First-principles data

Co3Pt2Ni3 (P-4m2, #115), -0.8% biaxial strain parallel to (001)
functional: LDA
lattice parameter along the a axis: 3.541 angstrom
c-axis length: 7.190 angstrom
ρ_calc: 13.68 g/cm³
average nearest-neighbor distance ⟨dNN⟩: 2.504 angstrom
distance from cobalt to the closest atom in its first coordination shell: 2.504 angstrom
first-shell Co bond distance (max.): 2.531 angstrom

PbBrI (F-43m, #216), at 4 GPa
functional: PET-OMAD-S+D3(BJ) (machine-learned potential)
cell volume per atom: 31.3 A^3/atom

PdAu (R-3m, #166), +2.4% [1-100] uniaxial strain
functional: PBE
cell volume per atom: 16.8 A^3/atom

W3PtS2Se6 (P3m1, #156), [1-100], [0001] shear strain component = +2.25%
functional: PBE+D3(BJ)
mean density of states in a window of roughly ±0.4 eV centred on EF: 0.232 states/eV per atom
E_strain: 0.620 meV/atom
tangential stress: 0.451 GPa

Ba2SrTi3O9 (Cm, #8)
functional: rigid-ion Morse (force field)
remark: doubtful; without LO-TO splitting
ω_max(Γ): 694 cm^-1

Cu2InAlO4 (P-3m1, #164), cell parameters taken from Cu2InGaO4
functional: GW (G0W0 from PBEsol)
calculated bandgap energy: 1.56 eV

ordered Cd0.5Zn0.5Te (R3m, #160), +2% biaxial strain parallel to (0001)
functional: GLLB-SC
mh* (harmonic average over directions): 0.624 m_0

GeSb2Te4, isolated sheet, uniaxial strain εxx = +4%, x ∥ shortest lattice vector
functional: HSE06
remark: doubtful: the step to a band edge, which was taken from another method's bands, may not hold here
E_vac − E_CBM: 4.56 eV

HfZrGeSiO8 (I-4, #82)
functional: PBE
remark: doubtful: the k-points may have missed a band edge, or a crossing of bands
calculated bandgap energy: 4.14 eV

Ta4CN (P-3, #147)
functional: PET-OMat-S (machine-learned potential)
bulk modulus B0: 273 GPa

HfZrW2Nb2 (Imm2, #44)
functional: SevenNet-0 (machine-learned potential)
modulus of rigidity (Hill average): 30.49 GPa
Hill-averaged Young's modulus: 86.38 GPa

ordered CdS0.5Te0.5 (P63mc, #186)
functional: PBEsol+D3(BJ)
remark: without LO-TO splitting
ω_max(Γ): 302 cm^-1

Mn2PI (P3m1)
functional: rev-vdW-DF2
remark: not the ground state
net spin moment: 2.21 μ_B/atom

wurtzite BP
functional: rev-vdW-DF2
bulk modulus B0: 162 GPa
measured: BP (F-43m): bulk modulus 173 GPa

CoNi3 (Cmmm, #65), -2% biaxial strain parallel to (001)
functional: PBEsol
net spin moment: 0.91 μ_B/atom
measured: unstrained Co0.25Ni0.75 (alloy, Fm-3m): saturation moment per atom 0.89 μB

hcp Ni (P63/mmc)
functional: r²SCAN+rVV10
net spin moment: 0.68 μ_B/atom
measured: Ni (fcc, Fm-3m): saturation moment per atom 0.61 μB (298 K)

RuNiSi4 (P4/mmm, #123)
functional: SevenNet-0 (machine-learned potential)
elastic modulus C44: 20.29 GPa

CuO (P42/mmc, #131), at 8 GPa
functional: PBE
cell volume per atom: 10.8 A^3/atom
measured: CuO (C2/c) at ambient pressure: volume 10.13 Å³/atom (diffraction)

K2SiF6 (Fm-3m, #225)
functional: GW (G0W0 from PBE)
calculated minimum direct band gap: 12.41 eV
measured: optical gap 9.6 eV (powder, 7.3 K, exciton peak in synchrotron VUV luminescence excitation spectrum)

L12 Pt3Ag (Pm-3m, #221), +0.5% biaxial strain parallel to (110)
functional: PET-OMat-S (machine-learned potential)
E_strain: 0.706 meV/atom
mean in-plane stress (negative in compression): 1.422 GPa

GeSi2O6 (C222, #21)
functional: LAK
calculated minimum direct band gap: 5.136 eV

ZrS (P4/nmm), -0.75% biaxial strain in the (001) plane
functional: LDA
mean density of states in a window of roughly ±0.2 eV centred on EF: 0.654 states/eV per atom
E_strain: 2.291 meV/atom
mean in-plane stress (negative in compression): -2.707 GPa

BiP (P-6m2, #187)
functional: PBEsol
mean density of states in a window of roughly ±0.2 eV centred on EF: 0.477 states/eV per atom
relative energy vs. the R3m polymorph: 178.8 meV/atom

ZrSiC2 (R3m, #160)
functional: PBEsol
remark: doubtful: the cell is unstable against strain in DFT
elastic modulus C11: 283.1 GPa
elastic modulus C12: 93.63 GPa
elastic modulus C13: 96.89 GPa
elastic modulus C33: 362.5 GPa
elastic modulus C44: -18.34 GPa